[HISS] Al2CO (P-4m2): calculated bandgap energy = 2.54 eV
[HSE06] CSi2 (Imm2, No. 44): calculated bandgap energy = 0.00 eV
[HSE06] Hf2ZrGa3 (Cmmm, No. 65), under biaxial strain of +0.75% in the (001) plane: N(E) within ~0.2 eV of EF = 0.520 states/eV per atom, E(ε) − E(0) = 1.475 meV atom⁻¹, average of the two in-plane principal stresses (tension taken as positive) = 1.474 GPa
[HSE06] Ir3Zn (I4/mmm): C13 = 235.4 GPa, C33 = 458.1 GPa, C44 = 189.6 GPa, Poisson's ratio (Voigt–Reuss–Hill average) = 0.298, polycrystalline longitudinal sound velocity = 5.088 km/s, S-wave velocity of the polycrystalline material = 2.728 km/s
[LDA] PbSiO4 (Cmmm): enthalpy of formation = -1.92 eV per atom
[r²SCAN] MgPdNiIn (F-43m, No. 216): λep = 0.321, electronic MFP λe (T = 300 K) = 14.13 nm
[PBEsol] LaSc2Ga3 (P4/mmm, No. 123), under biaxial strain of -0.8% in the (001) plane: N(E) within ~0.2 eV of EF = 0.500 states/eV per atom, E(ε) − E(0) = 0.783 meV atom⁻¹, average of the two in-plane principal stresses (tension taken as positive) = -0.778 GPa
[r2SCAN+D3(BJ)] ordered Zr0.5Ti0.5SeTe (P2/m, No. 10): enthalpy of formation = -1.17 eV per atom
[AM05] Hf3NbCN3 (Pmmm, No. 47): calculated bandgap energy = 0.00 eV
[PET-MAD-S 1.6 (machine-learned potential)] L12 Ni3Sn (Pm-3m), +3% biaxial strain in the (001) plane, other dimensions held (remark: without LO-TO splitting): ω_max(Γ) = 222 1/cm
[r²SCAN] B3PAsSb (P3m1, No. 156), -2.25% (0001) biaxial strain, out-of-plane dimension fixed: average nearest-neighbor distance = 2.020 Å, minimum first-shell distance around P = 1.912 Å, maximum first-shell bond length around phosphorus = 2.038 Å
[PBEsol] Pd2ZnAl (P4/mmm, No. 123), at the lattice parameters of Pd2AuAl: ρ0λ within the basal plane = 11.28 10⁻¹⁶ Ω m², ρ0λ along c = 7.801 10⁻¹⁶ Ω m²
[r²SCAN] ordered BaS0.5Te0.5 (R-3m, No. 166): volume = 38.2 Å3/atom
[WC] Au2In2SeS3 (Cm) (remark: doubtful): orientationally averaged effective hole mass (harmonic average) = 0.760 mₑ
[PET-MAD-S 1.6 (machine-learned potential)] ordered LiSr0.5Ca0.5Sb (P-3m1, No. 164): volume = 26.3 Å3/atom
[HISS+SOC] Zr2CO (Pmma, No. 51): N(E) within ~0.2 eV of EF = 0.201 states/eV per atom
[OFR2] Pd2Si3 (P6_3/mmc, No. 194): enthalpy of formation = -0.29 eV per atom
[PBEsol] ZrScRh10 (C2/m), -1.5% uniaxial strain along [100]: N(E) within ~0.4 eV of EF = 1.120 states/eV per atom, E(ε) − E(0) = 2.271 meV atom⁻¹, longitudinal stress in uniaxial tension (+) or compression (−) = -3.485 GPa
[PBEsol+SOC] ZrCu2Zn (Fm-3m): volume = 14.3 Å3/atom; vs measured: volume 14.75 Å³/atom (diffraction)
[LDA] Sn2Ge5C (Cmm2, No. 35): volume = 21.3 Å3/atom
[PBEsol] AuGaSn (F-43m, No. 216): N(E) within ~0.2 eV of EF = 0.336 states/eV per atom, mean Fermi velocity ⟨vF⟩ = 10.64 10⁵ m/s, modulus of rigidity (Hill average) = 12.86 GPa, Hill Young's modulus EH = 36.62 GPa, C11 = 98.20 GPa, C12 = 70.97 GPa
[r²SCAN] Sn3PbGe2Si2 (C2): volume = 28.4 Å3/atom
[PBEsol] MoNi3 (Pmmm, No. 47): N(E) within ~0.2 eV of EF = 1.040 states/eV per atom, mean Fermi velocity ⟨vF⟩ = 2.929 10⁵ m/s, modulus of rigidity (Hill average) = 99.63 GPa, Hill Young's modulus EH = 263.8 GPa, free-carrier plasma energy averaged over all directions = 5.297 eV, (ρλ)_avg over directions = 7.213 10⁻¹⁶ Ω m²
[MS1] Fe2CoMn2Ni (P4mm): magnetic moment = 2.58 μB per atom